Computed values

CsPbCO3F (space group P-6m2), +1% (0001) biaxial strain
functional: PBEsol
remark: without LO-TO splitting
highest-frequency Γ mode without LO–TO splitting: 1406 1/cm
expt.: unstrained CsPbCO3F (P-6m2): highest zone-centre phonon = 1407 cm⁻¹ (vibrational spectroscopy)

MgLaZn2Ge2 (space group P-3m1)
functional: r2SCAN
V/N: 19.9 Å³/atom